Computed values

At the PET-OMat-S (machine-learned potential) level, Cu6Al (R-3m, #166) shows an energy of formation of -0.01 eV per atom.
At the r2SCAN+SOC level, NbPt3 (I4/mmm, #139) (remark: doubtful: it includes the strain energy of another functional's geometry) shows an energy of formation of -0.68 eV per atom.
According to r2SCAN-L, Zn2Ga2Al3 (C2/m, #12) (remark: doubtful: it includes the strain energy of another functional's geometry) has an energy of formation of 0.08 eV per atom.
According to r²SCAN, MnFe2Ni2 (P4/mmm, #123) has an energy of formation of -0.07 eV per atom.
According to PBEsol+D3(BJ), a sheet of Bi2S2Te (R-3m) (1 layer) (remark: doubtful: it includes the strain energy of another functional's geometry) has an energy of formation of -0.25 eV per atom.
According to PET-OMat-S (machine-learned potential), Ca6NiAs2 (P-62m, #189) has an energy of formation of -0.62 eV per atom.
At the PBEsol level, GeSe2 (Fdd2, #43) shows an energy of formation of -0.23 eV per atom. In experiments on GeSe2 (P21/c), the formation enthalpy is -102 kJ/mol, or -0.353 eV per atom (by combustion calorimetry in fluorine).
According to r²SCAN, TaWN2 (Pc) has an energy of formation of -0.75 eV per atom.
According to r²SCAN, RuRhCo3 (Cm, #8) has an energy of formation of 0.10 eV per atom.
At the HSE06 level, MnCdAl4O8 (F-43m) shows an energy of formation of -2.72 eV per atom.
At the WC level, MgBeCdSe3 (Cc, #9) (remark: doubtful: it includes the strain energy of another functional's geometry) shows an energy of formation of -0.84 eV per atom.
According to HSE06, CoPtNi2 (I-4m2, #119) (remark: doubtful: it includes the strain energy of another functional's geometry) has an energy of formation of -0.28 eV per atom.
According to HSE06, HfZrRuRh (F-43m, #216) (remark: doubtful: it includes the strain energy of another functional's geometry) has an energy of formation of -0.92 eV per atom.
At the MACE-MPA-0 (machine-learned potential) level, TaRh2Ni (I4/mmm, #139) shows an energy of formation of -0.46 eV per atom.
At the PBEsol level, Sc3Ni8In (P3m1) shows an energy of formation of -0.48 eV per atom.
According to r2SCAN+rVV10, Al4PAs2Sb (I-42m, #121) (remark: doubtful: it includes the strain energy of another functional's geometry) has an energy of formation of -0.52 eV per atom.
According to PBEsol, AgF2 (Pbcn, #60) has an energy of formation of -1.05 eV per atom. Experiment gives AgF2 (Pbca) a formation enthalpy of -370 kJ/mol, or -1.28 eV/atom (298 K).
According to r²SCAN, Ni3RhAl8 (Pm-3m, #221) has an energy of formation of -0.52 eV per atom.
At the HSE06 level, Rb2IrO2F4 (C2/m, #12) shows an energy of formation of -1.82 eV per atom.
At the PET-OMat-S (machine-learned potential) level, Al3InPSb3 (Pm, #6) shows an energy of formation of -0.18 eV per atom.
At the r²SCAN level, Fe3Ni4Ga (I4/mmm, #139) (remark: doubtful: it includes the strain energy of another functional's geometry) shows an energy of formation of -0.14 eV per atom.
At the PBEsol level, HfTaB4 (P6/mmm, #191) shows an energy of formation of -0.91 eV per atom.
According to vdW-DF3-opt1, Hf4NbC2N3 (Cm) (remark: doubtful: it includes the strain energy of another functional's geometry) has an energy of formation of -1.57 eV per atom.
According to OFR2, Ba3SrTaNbO9 (P3m1, #156) has an energy of formation of -3.07 eV per atom.